Computed values

| formula | symmetry | system | theory | remark | result | lab value |
|---|---|---|---|---|---|---|
| NaMoO3 | Pm-3m | - | LDA | doubtful | DOS within ~0.2 eV of EF 0.203 states/eV per atom | - |
| Ti₆BSi₂ | P-62m, hexagonal | +4.5% shear strain between [1-100] and [0001] | PW91 | - | total DOS at the Fermi energy 0.622 states/eV per atom | - |
| Hg₂SeTe | R3m, rhombohedral | +2% uniaxial strain along [0001] | PBE+D3 | - | calculated Eg 0.00 eV | - |
| Al₃P₂As | P3m1, trigonal | - | LDA | without LO-TO splitting | highest-frequency Γ mode without LO–TO splitting 442 cm-1 | - |
| cubic Laves phase SrIr₂ | - | - | WC | - | DOS within ~0.2 eV of EF 1.022 states/eV per atom | - |
| Rb₅CuSe₃ | P-62m, hexagonal | +2% biaxial strain in the (11-20) plane | r2SCAN | doubtful | directionally averaged hole effective mass (harmonic mean) 3.056 m0 | - |
| tetragonal LaOCl | - | +3% biaxial strain in the (001) plane | PBE | - | calculated Eg 4.23 eV | - |
| PbZn₃SeSTe₂ | Cm, monoclinic | - | PBEsol | - | volume 26.4 Å3/atom | - |
| Fe₂CoPt | R3m, rhombohedral | - | PBE | - | crystal density 11.74 g cm⁻³; ⟨dNN⟩ 2.511 Å; unit-cell parameter a 2.693 Å; c-axis length 24.72 Å; average Pt-site bond length (12 nearest neighbors) 2.691 Å | - |
| β-tridymite SiO2 | P63/mmc | at 4 GPa | PBE | - | volume 17.1 Å3/atom | SiO2 (P63/mmc) at ambient pressure: volume = 15.23 Å³/atom (diffraction) |
| Sr₂HfTiO₆ | P4/mmm, tetragonal | - | TPSS | doubtful | directionally averaged hole effective mass (harmonic mean) 1.354 m0 | - |
| Al₂NP | P3m1, trigonal | - | PBEsol | - | Hill shear modulus 55.20 GPa; isotropic Young's modulus in the Voigt–Reuss–Hill (VRH) scheme 143.1 GPa; elastic stiffness coefficient c11 184.5 GPa; elastic stiffness coefficient c12 82.81 GPa; elastic stiffness coefficient c13 66.93 GPa; elastic stiffness coefficient c33 256.2 GPa | - |
| AgCrS₂ | R3m, rhombohedral | - | r2SCAN | without LO-TO splitting | highest-frequency Γ mode without LO–TO splitting 385 cm-1 | - |
| Cr₂Pt₂SnSb | R3m, rhombohedral | - | PBEsol | not the ground state | volume 19.1 Å3/atom | - |
| LiCa₄GaAs₄ | Cm, monoclinic | +0.8% uniaxial strain along [001] | PET-OMat-S (machine-learned potential) | without LO-TO splitting | highest-frequency Γ mode without LO–TO splitting 455 cm-1 | - |
| NiGe | P2₁3, cubic | - | LDA | - | enthalpy of formation -0.13 eV per atom | - |